{"compound": "BaCuB2O5", "space_group": "C2", "method": "DFT-PBE", "remark": "doubtful", "calculated highest occupied to lowest unoccupied eigenvalue gap [eV]": 0.748}
{"compound": "(100)-oriented Rh₂CoNi₂Al₅ surface", "space_group": "#12", "system": "17.6 Å slab", "method": "DFT-PBEsol", "surface energy γ [J/m2]": 2.0}
{"compound": "(010)-oriented SnSi₅ surface", "space_group": "#44", "system": "H-passivated thin film, t = 5.9 Å", "method": "DFT-PBE", "EA [eV]": 3.2}
{"compound": "AgSiF₆", "space_group": "#2", "system": "2D sheet, 2-layer stack", "method": "vdW-DF-cx", "vacuum work function [eV]": 8.8}
{"compound": "beta-hafnium nitride iodide", "method": "r²SCAN+D3(BJ)", "calculated largest energy gap near the Fermi level [eV]": 1.225, "calculated highest occupied to lowest unoccupied eigenvalue gap [eV]": 1.225}
{"compound": "(010)-oriented AuCuIn₈ surface", "space_group": "#21", "system": "17.9 Å slab", "method": "DFT (LDA)", "vacuum work function [eV]": 4.0}
{"compound": "Se₂S", "space_group": "#5", "method": "PBE+D3(BJ)", "average volume per atom [Å3/atom]": 24}
{"compound": "(001)-oriented tetragonal tungsten disilicide surface", "space_group": "#139", "system": "7.9 Å slab", "method": "CHGNet 0.3.0 (machine-learned potential)", "surface energy γ [J/m2]": 0.6}
{"compound": "Si₂CGe", "space_group": "#160", "system": "aluminum on the silicon site (next to 1 Ge and 3 Si), substitution level 1/14", "method": "DFT (r2SCAN)", "cell length a [Å]": 3.511, "length of lattice vector c [Å]": 17.86, "mean distance between the dopant and its 4 nearest neighbours [Å]": 2.340, "per-atom volume change ΔV/V0 [%]": 0.200}
{"compound": "quartz (silicon dioxide)", "space_group": "#152", "system": "(0001) surface, 9.2 Å slab", "method": "DFT-PBE", "nearest-neighbor distance averaged over all atoms [Å]": 1.599, "distance between the top and bottom atomic planes of the slab [Å]": 8.432, "shortest nearest-neighbor distance [Å]": 1.527}
{"compound": "NaCrSe2", "space_group": "R-3m", "system": "(11-20) surface, 7.4 Å film", "method": "DFT-PBEsol", "largest single-site spin moment (m_max) [Bohr magnetons]": 2.806}
{"compound": "Ga2NP", "space_group": "P3m1", "system": "(11-20) surface, 7.0 Å film", "method": "DFT (r2SCAN)", "remark": "doubtful: it includes the strain energy of another functional's geometry", "surface energy γ [J/m2]": 0.5}
{"compound": "1T-PtSSe", "system": "neutral vacancy on the sulfur sublattice, 27-atom cell, μi = μi(pure element)", "method": "PET-OMat-S (machine-learned potential)", "remark": "doubtful: it includes the strain energy of another functional's geometry", "formation energy E_f [eV]": 1.5}
{"compound": "(10-11)-oriented α-gallium(III) oxide surface", "space_group": "#167", "system": "6.2 Å slab", "method": "DFT-PBE", "EA [eV]": 5.0, "lab value": "Ga2O3 (C2/m): electron affinity = 4 eV (approximate)"}
{"compound": "TaNbN₂", "space_group": "#187", "system": "neutral vacancy on the niobium sublattice, 36-atom cell, μi = μi(pure element)", "method": "DFT-PBEsol", "formation energy E_f [eV]": 3.8}
{"compound": "(11-20)-oriented O3-sodium cobalt oxide surface", "system": "8.7 Å slab", "method": "DFT (r2SCAN)", "EA [eV]": 3.0}
{"compound": "gamma-P3N5", "space_group": "Imm2", "system": "(100) surface, 3.9 Å film", "method": "DFT-PBEsol", "ionization potential (IP) [eV]": 5.1}
{"compound": "wurtzite ZnSe", "space_group": "P63mc", "system": "(10-10) surface, 10.3 Å film", "method": "PBE+D3(BJ)", "ionization potential (IP) [eV]": 5.7, "lab value": "ZnSe (F-43m): ionisation energy = 6.7 eV (approximate value)"}
{"compound": "HfSeS", "space_group": "#156", "system": "2D sheet, 1L nanosheet", "method": "PBE+D3(BJ)", "EA [eV]": 5.0}
{"compound": "SnGe₃", "space_group": "#115", "system": "neutral vacancy on the tin sublattice, tin-rich, 32 atoms/cell", "method": "PET-OMat-S (machine-learned potential)", "formation energy E_f [eV]": 2.0}
{"compound": "Mo₂SSe₃", "space_group": "#11", "system": "2D sheet, 2-layer stack", "method": "optB86b-vdW", "harmonic mean of the directional hole effective masses [mₑ]": 1.377}
{"compound": "(11-20)-oriented Cd₂AsCl surface", "space_group": "#156", "system": "4.5 Å slab", "method": "RPBE", "remark": "doubtful: it includes the strain energy of another functional's geometry", "surface energy γ [J/m2]": 0.1}
{"compound": "(010)-oriented InGaSb₂ surface", "space_group": "#8", "system": "11.4 Å slab", "method": "DFT-PBEsol", "surface energy γ [J/m2]": 0.4}
{"compound": "(100)-oriented hafnium germanate surface", "space_group": "#65", "system": "13.0 Å slab", "method": "DFT-PBEsol", "surface energy γ [J/m2]": 1.0}
{"compound": "(0001)-oriented α-quartz germania surface", "system": "5.8 Å slab", "method": "DFT (LDA)", "remark": "doubtful: it includes the strain energy of another functional's geometry", "surface energy γ [J/m2]": 1.8}
{"compound": "monoclinic CDP", "space_group": "#11", "system": "silicon on the phosphorus site, substitution level 1/4", "method": "SevenNet-0 (machine-learned potential)", "substitutional energy [eV]": 0.3}
{"compound": "Ta₂SnSe₆", "space_group": "#12", "system": "2D sheet, 1L nanosheet", "method": "PBE+D3(BJ)", "nearest-neighbor distance averaged over all atoms [Å]": 2.640, "thickness between the outermost atoms [Å]": 4.087, "cell length a [Å]": 3.338, "lattice parameter b [Å]": 21.00}
{"compound": "(11-20)-oriented anti-CdCl2-type caesium oxide surface", "space_group": "#166", "system": "4.1 Å slab", "method": "SCAN", "remark": "doubtful: it includes the strain energy of another functional's geometry", "surface energy γ [J/m2]": 0.2}
{"compound": "Y₃Sc₂InN₆", "space_group": "#10", "system": "neutral vacancy on the yttrium sublattice (site 1 of 2), supercell of 24 atoms", "method": "DFT-PBE", "remark": "doubtful", "total spin moment ms of the cell [Bohr magnetons]": 0.449, "largest single-site spin moment (m_max) [Bohr magnetons]": 0.263}
{"compound": "cubic BaSnO3", "space_group": "Pm-3m", "method": "PET-OMAD-S+D3(BJ) (machine-learned potential)", "isotropic shear modulus μ (Hill approximation) [GPa]": 100.7, "Young's modulus (Voigt–Reuss–Hill average) [GPa]": 249.3, "elastic tensor component C11 [GPa]": 299.6, "elastic tensor component C12 [GPa]": 87.57, "elastic tensor component C44 [GPa]": 97.35, "Poisson's ratio (Voigt–Reuss–Hill average)": 0.237, "lab value": "shear modulus = 99.9 GPa (polycrystal, 95% dense, ultrasonic pulse-echo), Young's modulus = 244 GPa (powder, ultrasonic pulse-echo), Poisson's ratio = 0.22 (cubic, ceramic)"}
{"compound": "(110)-oriented TiSnS₄ surface", "space_group": "#74", "system": "5.0 Å slab", "method": "hybrid DFT (HSE06)", "calculated Eg (direct) [eV]": 1.581}
{"compound": "(010)-oriented NbWGeSi₃ surface", "space_group": "#38", "system": "9.2 Å slab", "method": "optB88-vdW", "remark": "doubtful: it includes the strain energy of another functional's geometry", "surface energy γ [J/m2]": 2.1}